First-principles data

* GeFe2O4 (Fd-3m): optB86b-vdW magnetic moment per atom 1.1 Bohr magnetons per atom
* CoPtCu (P3m1), +3% biaxial strain in the (0001) plane: DFT (PBEsol) magnetic moment per atom 0.7 Bohr magnetons per atom
* PtNi (P-6m2, no. 187), +3.6% uniaxial deformation along [0001]: DFT (PBEsol) magnetic moment per atom 0.5 Bohr magnetons per atom [measured: unstrained Ni0.5Pt0.5 (alloy, Fm-3m): saturation moment per atom 0.22 μB (average moment per atom)]
* Cr2AlCuSe6 (R3, no. 146): HSE06 hybrid DFT magnetic moment per atom 0.5 Bohr magnetons per atom
* BaFe2Ge2O8 (P-3c1): r2SCAN meta-GGA magnetic moment per atom 0.0 Bohr magnetons per atom
* Fe5Mn5Si2C2 (Cmcm, no. 63): DFT (PBE) magnetic moment per atom 1.0 Bohr magnetons per atom
* CrSb3Fe2O9 (C2/m, no. 12): PBE+U magnetic moment per atom 0.0 Bohr magnetons per atom
* NiTlRbO2 (Cccm, no. 66): PBE+U magnetic moment per atom 0.4 Bohr magnetons per atom
* Ni3PtCo3 (R3m, no. 160): DFT (PBEsol) magnetic moment per atom 1.0 Bohr magnetons per atom
* MnMgF4 (Cmmm, no. 65), +2% uniaxial deformation along [010]: BLYP+U magnetic moment per atom 0.8 Bohr magnetons per atom
* Mn6Pt5Cu (Pmmm), -2.4% biaxial strain in the (010) plane: DFT (PBEsol) magnetic moment per atom 2.1 Bohr magnetons per atom
* HfZr2VS8 (P3m1): rev-vdW-DF2 magnetic moment per atom 0.1 Bohr magnetons per atom